Calculated properties

crystal; symmetry; system; theory; remark; calculated band gap [eV]; measured
MgNiF4; Cmmm, #65; -; HSE06; -; 6.2; -
Sb2SeTe2; R3m; -; HSE06@PBE; -; 0.2; Sb2SeTe2 (R-3m): band gap 0.34 eV (296 K, optical transmission)
(100) NbW surface; Cmmm, #65; 8.0 Å film; PBEsol; -; 0.0; -
(001) ZrS2 surface; P21/c, #14; 12.4 Å film; HSE06@PBE; -; 2.0; bulk ZrS2 (phase not stated): band gap 1.68 eV (single crystal, 298 K, indirect, E perpendicular to c, optical transmission)
PbSn3O4; Amm2, #38; sheet, 2 layers; LDA (VWN); -; 1.1; -
(100) NiCuAl surface; I4mm, #107; 7.3 Å film; PBEsol; -; 0.0; -
coloradoite (HgTe); -; -; PBEsol0; doubtful: the run may have ended in a false, metastable or unconverged electronic or spin state; 0.0; band gap 0.0 eV (300 K)
(010) HfSnO4 surface; Cmmm, #65; 13.7 Å film; HSE06@PBE; -; 3.7; -